DFT-PBEsol predicts that ordered Cd<sub>0.25</sub>Zn<sub>0.75</sub>S [Pmm2] has a computed E<sub>g</sub> (direct) of 1.673 eV. In the lab, Cd0.25Zn0.75S (alloy, P63mc) shows a band gap of 3.2 eV (film, optical absorption).

HISS gives SnO [Pmn21] a computed E<sub>g</sub> (direct) of 3.098 eV. As measured, SnO (P4/nmm) has a smallest direct gap of 2.5 eV.

hybrid DFT (HSE06) predicts that Mg<sub>2</sub>Cd<sub>5</sub>STe<sub>6</sub> [R3m] (under biaxial strain of +2.4% in the (0001) plane) has a computed E<sub>g</sub> (direct) of 1.328 eV, a strain-induced change in total energy of 8.424 meV per atom and an average in-plane stress (tensile positive) of 1.651 GPa.

DFT-PBEsol gives AlB2N3 [Imm2] (at 4 GPa) a computed E<sub>g</sub> (direct) of 3.107 eV.

DFT (LDA) predicts that Zn<sub>2</sub>Ge<sub>2</sub>P<sub>3</sub>As [C2] has a computed E<sub>g</sub> (direct) of 1.105 eV.

sX-LDA gives SnHfSiGeO<sub>7</sub> [P1] (under uniaxial strain of -1.2% in the [001] direction) a computed E<sub>g</sub> (direct) of 3.850 eV.

DFT (LDA) gives Li<sub>2</sub>SnF<sub>6</sub> [P-31m] a computed E<sub>g</sub> (direct) of 5.561 eV.

DFT-PBEsol gives SnPbGe2Si8 [P1] (+2.4% biaxial strain in the (010) plane, other dimensions held) (remark: doubtful: the gap is so narrow that the bands may be crossed or inverted) a computed E<sub>g</sub> (direct) of 0.304 eV.

vdW-DF3-opt2 gives MgGa<sub>4</sub>As<sub>4</sub>Se [R3m] a computed E<sub>g</sub> (direct) of 0.176 eV.

hybrid DFT (HSE06) predicts that TeO<sub>2</sub> [C2] (under biaxial strain of +1.5% in the (100) plane) has a computed E<sub>g</sub> (direct) of 4.313 eV. In experiments on unstrained TeO2 (alpha-TeO2 (paratellurite), P41212), the smallest direct gap is 3.79 eV (powder, diffuse reflectance spectroscopy).

DFT (r2SCAN) gives ferroelectric LiNbO3 [R3c] (+0.5% biaxial strain in the (0001) plane) a computed E<sub>g</sub> (direct) of 4.062 eV. Experimentally, unstrained LiNbO3 (R3c) has a smallest direct gap of 4.12 eV (optical absorption).

DFT (r2SCAN) gives BaSn2Te3 [P-3m1] a computed E<sub>g</sub> (direct) of 0.971 eV.